Q: What does r2SCAN meta-GGA give for VSiC2 [P63mc, No. 186]?
A: The density of states within about 0.2 eV of the Fermi level is 0.468 states/eV per atom.

Q: What does DFT (PBEsol) give for CrNb2Hf2N5 [I4/mmm, No. 139] (+2.4% biaxial strain in the (001) plane, other dimensions held)?
A: The magnetic moment is 0.2 μB/atom.

Task: estimate the DFT (PBEsol) result for SbVSe2Te2 [P2/m, No. 10] (-1% biaxial strain in the (100) plane).
Answer: density of states within about 0.4 eV of the Fermi level 0.458 states/eV per atom, largest spin moment on one atom 1.057 μB and mean in-plane stress, positive in tension -0.933 GPa

Task: estimate the DFT (PBEsol) result for Ba5P4 [Pnma, No. 62].
Answer: volume 32 Å³/atom
Experimentally, Ba5P4 (Pnma) has a volume of 32.10 Å³/atom (diffraction).

Q: What does DFT (PBE) give for NbFeCa2O6 [Pmm2, No. 25]?
A: The formation energy is -2.5 eV/atom.

Q: What does DFT (PBEsol) give for IrPd2NiSi4 [Pm]?
A: The formation energy is -0.6 eV/atom.

Task: estimate the r2SCAN meta-GGA result for Zn2SeTe [P-4m2, No. 115] (-0.5% biaxial strain in the (100) plane).
Answer: calculated smallest direct gap 1.508 eV
Measurements on unstrained ZnSe0.5Te0.5 (alloy, F-43m) find a band gap of 2.12 eV.

Task: estimate the DFT (PBEsol) result for NbTaN2 [Cm, No. 8].
Answer: mean distance from the N site to its 6 nearest neighbours 2.219 Å

Q: What does DFT (PBEsol) give for TaLu2Ba [P-6m2, No. 187]?
A: The density is 10.00 g/cm³, the mean distance to the nearest neighbour is 3.126 Å, the lattice constant a is 3.332 Å, the lattice constant c is 11.54 Å and the mean distance from the Ta site to its 12 nearest neighbours is 3.195 Å.

Task: estimate the PET-OMAD-S (machine-learned potential) result for Cd4S3Se [C2/m, No. 12] (-1.5% biaxial strain in the (001) plane).
Answer: volume 20 Å³/atom

Task: estimate the PBE+D3(BJ) result for Se [Pmma] (remark: doubtful: it relaxed to a cell whose proportions differ from the given one's by over 8%).
Answer: bulk modulus 60 GPa
Experiment gives Se (hexagonal, P3121) a bulk modulus of 9.27 GPa (piston displacement).

Q: What does SevenNet-0 (machine-learned potential) give for LaFeAl2O6 [P4/mmm] (remark: not the ground state)?
A: The volume is 10 Å³/atom.